| compound | space group | system | method | remark | result | experiment |
|---|---|---|---|---|---|---|
| HfZrVN2 | R3m | constrained to the HfZrNbN2 lattice | LDA | - | mean density of states in a window of roughly ±0.2 eV centred on EF 0.509 states/eV per atom | - |
| ScAlSi | P-62m | - | PET-OMAD-S (machine-learned potential) | - | GH 50.97 GPa; isotropic Young's modulus in the Voigt–Reuss–Hill (VRH) scheme 129.6 GPa; C11 158.2 GPa; C12 78.32 GPa; C13 54.20 GPa; C33 163.5 GPa | - |
| CuAl3 | Pm-3m | constrained to the TiAl3 lattice | AM05 | - | mean density of states in a window of roughly ±0.2 eV centred on EF 0.366 states/eV per atom; mean magnitude of the group velocity on the Fermi surface 12.10 10⁵ m/s | - |
| Ti3Mo2 | R-3m | - | GGA-PBEsol | - | frequency of the lowest Γ-point optical mode (negative values denote imaginary frequencies) 152.4 cm-1; phonon-limited basal-plane resistivity at 300 K 58.99 μΩ·cm; 300 K lattice-scattering resistivity along c 32.99 μΩ·cm; electron-phonon coupling strength λ 0.753; electron MFP at 300 K 2.128 nm | - |
| TiHf3Mo2C3 | P3m1 | - | revTPSS | - | mean density of states in a window of roughly ±0.2 eV centred on EF 0.948 states/eV per atom | - |
| Sr4SnSe5 | R-3m | - | PBEsol0 | - | theoretical energy band gap 2.69 eV | - |
| MoPt2-type VPt2 | - | -2.25% equibiaxial strain in (010), other strain components zero | HSE | - | theoretical energy band gap 0.00 eV | - |
| zinc-blende BP | F-43m | +1% uniaxial strain along [110] | LDA | - | theoretical energy band gap 1.11 eV | unstrained BP (adamantine, F-43m): band gap = 2.0 eV (300 K) |
| γ-Si3N4 | Fd-3m | +2.4% strain along [001], no Poisson relaxation | r²SCAN | - | strain energy per atom 7.704 meV atom⁻¹; uniaxial tensile stress (negative in compression) 12.68 GPa | - |
| ZnCd2O3 | Cmc21 | - | mTASK | - | effective mass of electrons 0.18 m₀ | - |
| Ra2YBiO6 | C2/m | - | v2-sregTM | doubtful | harmonic average of the effective mass of holes over crystal directions 1.520 m₀ | - |
| BeZn3Te4 | P-43m | +1.5% biaxial strain in the (111) plane | HSE | - | theoretical energy band gap 2.49 eV | - |
| Ca2AsPS6 | R3 | +1% equibiaxial strain in (0001), other strain components zero | HSE06+D3 | - | frequency of the lowest Γ-point optical mode (negative values denote imaginary frequencies) 34.86 cm-1 | - |
| In2Ga2PAs3 | P3m1 | +3.6% strain along [0001], no Poisson relaxation | HSE | - | theoretical minimum direct band gap 0.247 eV | - |
| Cu2AgAu | P2/m | - | LDA | - | cell volume per atom 13.9 Å^3/atom | - |
| Hf2Sn | Cmmm | ε_biax = -1% in the (100) plane | GGA-PBEsol | - | mean density of states in a window of roughly ±0.2 eV centred on EF 0.645 states/eV per atom; strain energy per atom 1.841 meV atom⁻¹; mean in-plane stress σ∥ (positive = tensile) -1.398 GPa | - |
| K3O4Br | I4/mmm | - | SevenNet-0 (machine-learned potential) | - | frequency of the lowest Γ-point optical mode (negative values denote imaginary frequencies) -95.11 cm-1 | - |
| Sr2NiAuN | P4/mmm | - | PET-OMat-S (machine-learned potential) | - | GH 29.81 GPa; isotropic Young's modulus in the Voigt–Reuss–Hill (VRH) scheme 77.58 GPa; C11 113.0 GPa; C12 27.30 GPa; C13 30.51 GPa; C33 203.8 GPa | - |
| RhGa2 | I4/mcm | - | GGA-PBEsol | - | mass per unit volume 8.598 g/cc; average nearest-neighbor distance ⟨dNN⟩ 2.564 Å; lattice parameter a 5.835 Å; c 5.499 Å; average of the 15 shortest interatomic distances from the Ga site 2.999 Å | - |
| ScAgSe2 | R3m | - | RPA@r²SCAN | - | formation enthalpy -1.24 eV/atom | - |
| KLaTi2O6 | C2/m | +2% uniaxial strain along [010], other dimensions held | r²SCAN | - | average nearest-neighbor distance ⟨dNN⟩ 1.990 Å; shortest center-to-vertex distance in the Ti coordination polyhedron 1.740 Å; longest Ti–X distance (X = first-shell neighbor) 1.981 Å | - |
| Pb2BiSbSe5 | Cm | constrained to the Sn2BiSbSe5 lattice | HSE | - | theoretical minimum direct band gap 0.725 eV | - |
| SrCu | Cmcm | - | HSE | - | cell volume per atom 29.7 Å^3/atom | - |
| 4H-SiC | P63mc | -2.4% biaxial strain in the (0001) plane | EDIP (force field) | - | cell volume per atom 10.0 Å^3/atom | unstrained SiC (27-layer polytype, R3m): volume = 10.34 Å³/atom (diffraction) |